C4H4N4Cl2 (P21/c): theory against experiment

Volume
- calculated, r²SCAN+rVV10: 11.34 Å³/atom
- lab: 11.97 Å³/atom (293 K, diffraction)